Computed values

With r2SCAN+rVV10, we obtain for TlPb₃Se₃F (P3m1) a volume of 26.9 Å3/atom.

Calculations on Ba2CaCl6 (Immm) with r2SCAN+rVV10 yield a volume of 29.7 Å3/atom.

Calculations on Ta₃Fe₂OsSb₃ (I4̄m2) with r²SCAN yield a volume of 18.1 Å3/atom.

Calculations on LaPuZn₂ (P4/mmm) with r²SCAN yield a volume of 24.5 Å3/atom.

With r²SCAN, we obtain for perovskite SrOsO₃ (Pnma) a volume of 12.3 Å3/atom.

With PBEsol, we obtain for LiZnAl₆ (Fm3̄m) a volume of 15.9 Å3/atom.

Calculations on Ag₃SbPo₄ (I4̄2m) with r²SCAN yield a volume of 36.3 Å3/atom.

With r2SCAN+rVV10, we obtain for orthorhombic stannous tungstate a volume of 13.5 Å3/atom. Experiment gives SnWO4 (Pnna) a volume of 13.65 Å³/atom (diffraction).

Calculations on RbIr₂P₂ (I4/mmm) with r2SCAN+rVV10 yield a volume of 20.8 Å3/atom.

Calculations on CsLaF₄ (P4/mmm) with r²SCAN yield a volume of 19.9 Å3/atom.

With PBEsol, we obtain for KMg2Cd2As3 (P-4m2) a volume of 25.1 Å3/atom.

With r²SCAN, we obtain for Rb₂SnO₂ (P2₁/m) a volume of 25.8 Å3/atom. In the lab, Rb2SnO2 (P212121) shows a volume of 24.10 Å³/atom (diffraction).

Calculations on PbHgSe₂ (P3m1) with optB86b-vdW yield a volume of 30.0 Å3/atom.

With r²SCAN, we obtain for VCrH₄ (P4/mmm) a volume of 6.4 Å3/atom.

With r2SCAN+rVV10, we obtain for KSn₂I₅ (I4/mcm) a volume of 37.7 Å3/atom.

Calculations on ZrNbGaC (P-3m1) with PBE yield a volume of 15.8 Å3/atom.

Calculations on PbBr2 (P-3) with r²SCAN yield a volume of 36.6 Å3/atom. As measured, PbBr2 (Pnma) has a volume of 30.32 Å³/atom (diffraction).

With r²SCAN, we obtain for NaNbSe₂ (P6₃/mmc) a volume of 20.4 Å3/atom. As measured, NaNbSe2 (P63/mmc) has a volume of 20.10 Å³/atom (diffraction).

With r²SCAN, we obtain for Cs₂(HF₂)Br (P4/mmm) a volume of 26.3 Å3/atom.

With r2SCAN+rVV10, we obtain for CaF2-type platinum dialuminide a volume of 17.0 Å3/atom. As measured, it has a volume of 17.20 Å³/atom (diffraction).

Calculations on Li5BiO5 (P-1) with HSE06 yield a volume of 10.4 Å3/atom. Experiment gives Li5BiO5 (Cm) a volume of 10.52 Å³/atom (diffraction).

Calculations on BaCaH₄ (Pmc2₁) with r²SCAN yield a volume of 15.0 Å3/atom.

With r2SCAN+D4, we obtain for AuSiP (Cc) a volume of 18.7 Å3/atom.

Calculations on CaMg₂GaN₃ (P6₃mc) with r²SCAN yield a volume of 12.6 Å3/atom.